Simulation summary

compound  space group  system  method  E_f [eV per atom]  measured
rock-salt SmTe  Fm-3m  4f electrons in the valence  revPBE  -1.66  -
Au₂Zr  I4/mmm  -  r2SCAN+D4  -0.63  -
vanadium(III) oxide chloride  Pmmn  -  HSEsol  -2.35  formation enthalpy -600 kJ/mol (298.15 K)
dolerophanite (copper(II) oxysulfate)  -  -  rev-vdW-DF2  -0.98  formation enthalpy -917 kJ/mol, or -1.188 eV/atom (powder, 298.15 K, HCl solution calorimetry)